Calculated properties

When FeBON (P4/nmm) is calculated with HSE06, the calculated lowest direct bandgap is 1.28 eV. We ran HSE06 on LaScO3 (R-3c) and found that its calculated lowest direct bandgap is 5.81 eV and its calculated electronic band gap E_g with SOC included is 5.81 eV. In the lab, LaScO3 (Pnma) shows a band gap of 6.0 eV (onset of optical conductivity). We ran HSE06 on Cs2CuCrS4 (C2/c) and found that its calculated lowest direct bandgap is 1.44 eV. We ran HSE06 on Fr3AuCl2 (Immm) and found that its calculated lowest direct bandgap is 3.58 eV, its calculated electronic band gap E_g with SOC included is 3.31 eV and its calculated min. direct gap (incl. SOC) is 3.45 eV. When AgBi2SbS6 (R3) is calculated with HSE06, the calculated lowest direct bandgap is 1.47 eV, the calculated electronic band gap E_g with SOC included is 1.23 eV and the calculated min. direct gap (incl. SOC) is 1.36 eV. We ran HSE06 on C3H7N11O2 (Cc) and found that its calculated lowest direct bandgap is 2.35 eV and its calculated electronic band gap E_g with SOC included is 2.25 eV. We ran HSE06 on Cs2NiCo3F12 (C2/m) and found that its calculated lowest direct bandgap is 2.18 eV. We ran HSE06 on Dy(IO3)3·2H2O (P-1) (remark: 4f levels left out) and found that its calculated lowest direct bandgap is 5.11 eV, its calculated electronic band gap E_g with SOC included is 5.07 eV and its calculated min. direct gap (incl. SOC) is 5.07 eV.